Computed values

| Formula | Symmetry | Case | lab value | Theory | Result |
|---|---|---|---|---|---|
| MgSn2O5 | Cmcm, no. 63 | - | - | MACE-MPA-0+D3(BJ) (machine-learned potential) | volume per atom 13.2 A^3/atom |
| Ba3PBi | P-6m2, no. 187 | - | - | PBE | volume per atom 49.8 A^3/atom |
| ordered SnS0.375Se0.375Te0.25 | Pm, no. 6 | -1.5% [100] uniaxial strain | - | HSE06@PBE | theoretical minimum direct band gap 0.858 eV |
| ordered Rb4Sn0.5Ge0.5S4 | F-43m, no. 216 | +1% [001] uniaxial strain | - | MACE-MPA-0 (machine-learned potential) | volume per atom 34.1 A^3/atom |
| Co2FeAl | Fm-3m | - | CoFe0.5Al0.5 (Pm-3m): ordered moment = 2.68 μB (film, 10 nm, for Fe, 300 K, XMCD sum rules) | SCAN | average Fermi velocity 7.676 10⁵ m/s; largest on-site spin moment 2.861 μB |
| RbBi2 | Fd-3m, no. 227 | - | Debye temperature = 127 K (single crystal, calorimetric, low-temperature specific heat) | PET-OMAD-S (machine-learned potential) | v_L (polycrystal) 2.456 km s⁻¹; transverse elastic wave velocity in the polycrystal 1.262 km s⁻¹; Debye temperature (elastic) 127.5 K |
| WCrGe2Si2 | Amm2, no. 38 | (001) biaxial strain, ε = +2% | - | SevenNet-0 (machine-learned potential) | E_strain 8.529 meV per atom; mean in-plane stress (negative in compression) 4.844 GPa |
| PtSn4 | Ccce, no. 68 | -3% [001] uniaxial strain | PtSn4 (Ccce): a = 6.404, b = 11.309, c = 6.365 Å (single crystal, 100 K, single-crystal X-ray diffraction, on the paper's own axes) | r²SCAN | unit-cell parameter b 11.63 Å; ρ_calc 9.402 g cm⁻³; mean distance to the closest neighbouring atom 2.796 Å; minimum first-shell distance around Sn 2.796 Å; longest Sn–neighbour distance in the first coordination sphere 2.803 Å; avg. transverse strain ε_T 1.016 % |